DFT results

Crystal & Symmetry & Case & Functional & Remark & Result & lab value \\
\hline
orthorhombic MgZn₂S₃ & Pmn2₁, #31 & - & PET-OMAD-S (machine-learned potential) & - & volume 20.3 A^3/atom & - \\
TaV4N5 & P-6m2 & - & PET-OMat-S (machine-learned potential) & - & volume 9.1 A^3/atom & - \\
monoclinic InGaAlAs₃ & Cm, #8 & - & PET-OMat-S (machine-learned potential) & - & ΔH_f -0.34 eV per atom & - \\
trigonal ordered In₀.₅Ga₀.₅N & P3m1, #156 & (0001)-plane biaxial strain: +1% & PBE+D3(BJ) & - & computed lowest direct bandgap 0.349 eV & In0.5Ga0.5N (alloy, wurtzite, P63mc): band gap 1.75 eV (film, 295 K, optical absorption) \\
hexagonal InN & P6₃/mmc, #194 & - & rev-vdW-DF2 & - & B_0 155 GPa & InN (wurtzite, P63mc): bulk modulus 125 GPa (X-ray diffraction) \\
tetragonal Na₂Zn₂O₃ & P4₃2₁2, #96 & - & r2SCAN meta-GGA & - & effective mass of electrons 0.29 m0 & - \\
trigonal RuPtNiSi₆ & P3m1, #156 & - & DFT-LDA & - & density ρ 6.742 g/cm^3; mean nearest-neighbour (NN) spacing 2.363 angstrom; length of lattice vector a 3.893 angstrom; c 9.823 angstrom; average of the 8 shortest interatomic distances from the Pt site 2.467 angstrom & - \\
tetragonal CoCuAl₂ & P4/mmm, #123 & at a pressure of 8 GPa & WC & - & electronic density of states near the Fermi level (within about 0.2 eV) 0.427 states/eV per atom; ⟨v_F⟩ 5.141 10⁵ m/s; spin polarization near E_F 2.68 %; largest local spin magnetic moment μ_spin 0.373 Bohr magnetons & - \\
rhombohedral ordered Sr₀.₅Ca₀.₅F₂ & R3̄m, #166 & - & DFT (PBEsol) & - & lowest optical phonon frequency at Γ (imaginary shown as negative) 115.4 cm^-1; mean clamped-ion dielectric constant 2.301; directionally averaged long-wavelength refractive index 1.517; Δn (n_e − n_o) 0.000 & - \\
hexagonal TiWGe & P6̄2m, #189 & at a pressure of 3 GPa & LDA (VWN) & - & electronic density of states near the Fermi level (within about 0.2 eV) 0.882 states/eV per atom & - \\
tetragonal BaSrHfTiO₆ & P4₂/mmc, #131 & - & HSE06 hybrid DFT & - & computed electronic band gap 3.95 eV & - \\
monoclinic HgP₂ & P2₁/c, #14 & same cell size and shape as ZnP₂ & PBE+D3 & doubtful & effective mass of electrons 0.66 m0 & - \\
pyrochlore Bi₂Sn₂O₇ & Fd3̄m, #227 & - & MACE-MPA-0 (machine-learned potential) & - & volume 14.0 A^3/atom & - \\
cubic KNbO₃ & - & (001)-plane biaxial strain: +1.5% & GW (G0W0@PBEsol) & - & computed electronic band gap 2.47 eV & - \\
orthorhombic Pb₂ScSbO₆ & Amm2, #38 & - & DFT (PBEsol) & - & computed electronic band gap 1.14 eV & - \\
rhombohedral Ba₂SrWO₆ & R3̄, #148 & - & DFT (PBEsol) & - & ΔH_f -2.85 eV per atom & - \\
tetragonal Li₂CdTa₂O₇ & I4/mmm, #139 & - & r2SCAN meta-GGA & doubtful & hole effective mass (harmonic mean over directions) 1.952 m0 & - \\
tetragonal Ru₂Si₃ & - & uniaxial [001] strain of -3% & DFT (PBEsol) & - & volume 13.5 A^3/atom & unstrained Ru2Si3 (P-4c2): volume 13.47 Å³/atom (diffraction) \\
SrCaZr2O6 & P4/mmm & - & DFT (PBE) & - & ΔH_f -3.20 eV per atom & - \\
monoclinic GaAlS₃ & Cc, #9 & - & DFT (PBEsol) & - & effective mass of electrons 0.30 m0 & - \\
orthorhombic Si₂CO₆ & C222, #21 & - & DFT (PBEsol) & - & volume 11.6 A^3/atom & - \\
MoSe2 & - & sheet & DFT (PBE) & - & electron affinity (EA) 3.89 eV & - \\
tetragonal YRu₄Al₈ & I4/mmm, #139 & - & PET-OMat-S (machine-learned potential) & - & elastic stiffness coefficient c44 60.85 GPa; Hill-averaged Poisson ratio 0.284; polycrystalline longitudinal elastic wave velocity v_l 6.308 km s⁻¹; transverse elastic wave velocity in the polycrystal 3.466 km s⁻¹; Θ_D (elastic) 456.6 K & - \\
trigonal TiMo₃CN₃ & P3m1, #156 & (0001)-plane biaxial strain: -1.6% & LAK & - & electronic density of states near the Fermi level (within about 0.2 eV) 0.286 states/eV per atom & - \\
xanthoconite (Ag₃AsS₃) & - & - & DFT-LDA & - & effective mass of electrons 0.48 m0 & - \\
tetragonal LaAgSb₂ & P4/nmm, #129 & (100)-plane biaxial strain: -2.4% & DFT (PBEsol) & - & ⟨σ_∥⟩ (tension positive) -2.994 GPa & - \\
orthorhombic PbSnO₂ & Pma2, #28 & - & r2SCAN meta-GGA & doubtful: it includes the strain energy of another functional's geometry & ΔH_f -1.32 eV per atom & - \\
trigonal GaAlBN₃ & P3m1, #156 & - & DFT (PBE) & - & length of lattice vector a 2.993 angstrom; c 14.66 angstrom; density ρ 4.366 g/cm^3; mean nearest-neighbour (NN) spacing 1.745 angstrom & - \\
orthorhombic ordered Si₁.₅Ge₀.₅C & Cmc2₁, #36 & - & PET-MAD-S 1.6 (machine-learned potential) & - & B_0 154 GPa & - \\
InCu7O4 & C2/m & -1% biaxial strain in the (001) plane & DFT (PBEsol) & - & volume 13.8 A^3/atom & - \\
tetragonal Sr₂HfSnO₆ & P4/mmm, #123 & at a pressure of 5 GPa & mBJ & - & effective mass of electrons 0.37 m0 & - \\
HAlO₂ & - & isolated sheet, uniaxially strained in-plane by +1.2%, normal to a shortest lattice vector & DFT (PBE) & - & electron affinity (EA) 1.45 eV & - \\